## CsRb2KI4 [Cmmm]
WC results
mean atomic volume: 49.2 Å^3/atom

## Ta₂NbRu₃Ni₃Cu₃ [P1̄]
PBEsol results
mean atomic volume: 13.0 Å^3/atom

## TaFePtPd [I4̄m2]
HSEsol results
mean atomic volume: 14.6 Å^3/atom

## Ta₂SiB [P6₃/mmc]
r²SCAN results
mean atomic volume: 14.3 Å^3/atom

## Sr₂IrPtIn₄ [Amm2]
r²SCAN results
mean atomic volume: 24.4 Å^3/atom

## ZnHg₂Te₃ [I2₁2₁2₁]
PET-OMat-S (machine-learned potential) results
mean atomic volume: 30.6 Å^3/atom

## SrZrN2 [R-3m], +3.6% biaxial strain in the (0001) plane
vdW-DF2 results
mean atomic volume: 16.5 Å^3/atom

## Pb2GeSn [Pmm2], at 3 GPa
r²SCAN results
mean atomic volume: 33.0 Å^3/atom

## TlGa₂Al₃As₆ [P3m1]
GFN1-xTB (tight binding) results
mean atomic volume: 24.4 Å^3/atom

## Mn₅HgS₂Te₄ [P3m1]
PET-OMat-S (machine-learned potential) results
remark: not the ground state
mean atomic volume: 29.2 Å^3/atom

## CuAgB₂S₂Se₂ [C2], +0.8% biaxial strain in the (010) plane
PET-OMat-S (machine-learned potential) results
mean atomic volume: 16.8 Å^3/atom

## tetragonal WO₃ [P4/ncc]
r²SCAN results
mean atomic volume: 13.5 Å^3/atom
observed: volume 13.74 Å³/atom (diffraction)

## Pt5Au [P4/mmm], -1.2% biaxial strain in the (001) plane
BEEF-vdW results
mean atomic volume: 16.3 Å^3/atom

## Cd₂Zn₄TeSSe₄ [P1]
PET-OMAD-S (machine-learned potential) results
mean atomic volume: 24.5 Å^3/atom

## TiRuAl₂ [P6̄m2]
BEEF-vdW results
mean atomic volume: 15.4 Å^3/atom

## TaMoRu2Au2 [Amm2]
PBEsol results
mean atomic volume: 15.7 Å^3/atom